DFT results

Calculations on the (010) face of B$_2$FeMn [Amm2] (t$_{film}$ = 8.7 Å) with DFT-PBEsol yield a net magnetic moment μ of 0.85 μB/atom.

Calculations on Ge at the O position (GeO) (site 3 of 3) in beta-yttrium pyrosilicate [C2/m] (14.3% Ge doping) with M06-2X yield a computed largest E$_g$ near the Fermi energy of 4.363 eV and a computed electronic gap between occupied and empty levels of 4.363 eV.

With DFT-HSE06, we obtain for C at the N position (CN) (site 1 of 5) in Hf$_3$N$_4$Ti [C2/m] (1/24 substitution) (remark: doubtful: it includes the strain energy of another functional's geometry) an energy of substitution of 1.17 eV.

Calculations on CuSnF6 [P-1] with DFT-HSE06 yield a volume per atom of 14.3 Å^3/atom. When CuSnF6 (P-1) is measured, the volume is 13.44 Å³/atom (diffraction).

Calculations on Al$_5$CuNi$_6$ [C2/m] with DFT-HSE06 yield a DOS near E$_F$ (about ±0.4 eV) of 0.373 states/eV per atom.

With HSEsol, we obtain for a 2D sheet of FeNiTe [P-3m1] (2 monolayers) a computed band gap of 0.00 eV.

Calculations on a sheet of Hf4S4Te3Se with DFT-PBEsol yield an ionization potential (IP) of 5.09 eV.

Calculations on ClH$_2$HgN [Pmma] with DFT-r2SCAN yield a computed band gap of 2.83 eV.

Calculations on a 2D sheet of Pt$_3$S$_4$SeTe [R3] (1 ML) with r2SCAN+rVV10 (remark: doubtful) yield an electron affinity of 4.01 eV.

With DFT-r2SCAN, we obtain for Au$_3$Ni$_3$Te$_8$ [R-3m] a cell parameter a of 7.826 Å and a lattice constant c of 19.85 Å.

Calculations on NSSc$_4$ [C2/m] with DFT-r2SCAN yield a cell parameter a of 10.97 Å, a unit-cell parameter b of 3.381 Å and a lattice constant c of 6.047 Å.

With DFT (LDA), we obtain for the (100) surface of CrIr2Rh [Ama2] (8.5 Å film) (remark: doubtful: it includes the strain energy of another functional's geometry) a γ$_{surf}$ of 3.04 J m⁻².

With DFT-PBEsol, we obtain for Zr5Ru [C2/m] a compression modulus of 112 GPa.

Calculations on ZrTi4Ir [C2/m] with DFT-r2SCAN yield a formation energy of -0.39 eV per atom.

Calculations on the (100) surface of Ca3PdZn8 [C2/m] (8.7 Å film) with DFT-HSE06 yield a DOS near E$_F$ (about ±0.2 eV) of 0.420 states/eV per atom.

Calculations on CoPt3 [Pmmm] with PET-OMat-S (machine-learned potential) yield a compression modulus of 213 GPa.